Calculated properties

Formula; Space group; System; Method; Cell volume per atom [Å^3/atom]; experiment
HfSiC2; P3m1, trigonal; P3m1 ordering, 25% unlike pairs; MACE-MPA-0 (machine-learned potential); 13.3; -
LiTaO3; R-3c; at 4 GPa; PBE; 10.6; LiTaO3 (R3c) at ambient pressure: volume = 10.56 Å³/atom (diffraction)
SnTiBa2O6; P4/mmm, tetragonal; (110)-plane biaxial strain: -1.5%; rigid-ion Morse (force field); 13.2; -
ordered Hg0.5Zn0.5S; P6_3mc, hexagonal; -; MACE-MPA-0+D3(BJ) (machine-learned potential); 22.6; -